Computed values

Formula  Space group  Theory  Remark  Result  experiment
monoclinic In5 Sb1  C2/m  r²SCAN+rVV10  -  formation energy from the elements -0.02 eV atom⁻¹  -
2H-WSeS  -  HSE  -  theoretical min. direct gap 2.15 eV  WSeS (alloy, P63/mmc): optical gap 1.77 eV (1 layer, micro-photoluminescence peak)
AlSbF6  R-3  r²SCAN  -  atomic volume 13.5 Å³ per atom  -
orthorhombic Br2 Li5 N1  Immm  r²SCAN+rVV10  -  ⁷Li QCC 0.734 MHz  -
Tl4CuI5  I4/m  the learned potential PET-MAD  -  energy of the lowest competing structure found relative to the crystal (both relaxed with a machine-learned potential only) -70 meV per atom  -
hexagonal C2 Cr1 Lu1  P6$_3$/mmc  r²SCAN  -  atomic volume 11.2 Å³ per atom  -
cubic Br1 Mo1 S1  F-43m  r²SCAN, of the electrons alone  -  refractive index 2.746; birefringence Δn 0.000  -
monoclinic K2 O3 Zn2  P2$_1$/c  an optimally tuned hybrid (PBE-based, with a spin-orbit correction)  -  theoretical difference between the minimum direct gap and the fundamental gap with the optimally tuned hybrid functional 0.00 eV  -
tetragonal Bi1 F4 Na1  P4/mmm  GGA-PBE  -  electronic dielectric constant 2.78; lowest optical phonon frequency at Γ 68 cm-1; max. Gamma-point phonon frequency (incl. LO/TO splitting) 396 cm-1; local-mode frequency of sodium with the rest of the lattice clamped 158 cm-1  -
tetragonal F2 Rb1  I4/mmm  r²SCAN+rVV10  -  energy above the convex hull of competing phases 39 meV per atom  -
triclinic Ba5 C12 Ca1 N12 O12  P-1  r²SCAN+rVV10  -  atomic volume 12.8 Å³ per atom  -
trigonal Y$_2$CH$_2$  P-3m1  r²SCAN  -  formation energy from the elements -0.68 eV atom⁻¹  -
LaNi2Sn2  P4/nmm  r²SCAN  -  net magnetic moment μ 0.00 μB/atom  -
triclinic F6 Hg1 K1 Sn1  P1  r²SCAN  without LO-TO splitting  highest Γ-point phonon frequency 615 cm-1  -
trigonal Co2 H1 K1 O4  P-3m1  r²SCAN  -  maximum zone-center phonon frequency without the nonanalytic correction 1352 cm-1; frequency of the most intense IR-active mode 1308 cm-1; relative contribution of the strongest band to the total infrared intensity 67 %; integrated intensity of the strongest infrared band 6859 km/mol per formula unit; ΣI_IR/V (all modes) 139.04 km/mol per Å³  -
cubic TlMnCl$_3$  -  r²SCAN+U+rVV10  -  formation energy from the elements -1.47 eV atom⁻¹  -
orthorhombic Li2 Sb1  Cmcm  r²SCAN+rVV10  -  transparency bandwidth above the lowest plasmon energy 0.00 eV; hyperbolic bandwidth 2.24 eV; CIE 1976 a,b chroma 18; perceptual lightness L* 74; CIE a* -3; yellowness (b*) 18  -
Ba3Nd2Y2O9  R32  r²SCAN, of the electrons alone, at long wavelengths  -  refractive index 1.990; birefringence Δn 0.019  -
LiZr2N3  Cmcm  r²SCAN  -  density 4.63 g/cm^3; energy above the convex hull of competing phases 107 meV per atom; cohesive energy of the solid 6.15 eV atom⁻¹  -
UOCl4  I4/m  r²SCAN+D4  -  density 4.04 g/cm^3; energy above the convex hull of competing phases 24 meV per atom  -
tetragonal Bi1 Hg1 I5  P4/n  HSE  -  theoretical min. direct gap 1.92 eV  -
triclinic F4 Lu2 O2  P-1  r²SCAN, of the electrons alone, at long wavelengths  -  refractive index 1.619; birefringence Δn 0.092  -
hexagonal Ir3 S1 Ta2 Zr3  P6$_3$/mcm  a learned potential, quasi-harmonic to first order, on a structure that the potential relaxed and DFT didn't  -  α$_L$ (directional avg., 300 K, ML potential) 7.2 ppm/°C; linear thermal expansivity α averaged over 300–1000 K with a machine-learned force field 7.4 ppm/°C; Grüneisen parameter γ at 300 K (MLIP) 1.99; constant-volume temperature derivative of pressure at 300 K from a machine-learned force field 4.48 MPa/K; α$_a$(300 K) from a machine-learned interatomic potential 6.1 ppm/°C; α$_b$ (300 K, MLIP) 6.1 ppm/°C  -
rocksalt ThGe  -  r²SCAN+rVV10  -  density 9.04 g/cm^3; cohesive energy of the solid 6.11 eV atom⁻¹; density of states at the Fermi level 0.238 per eV per atom  density 9.17 g/cm³ (theoretical)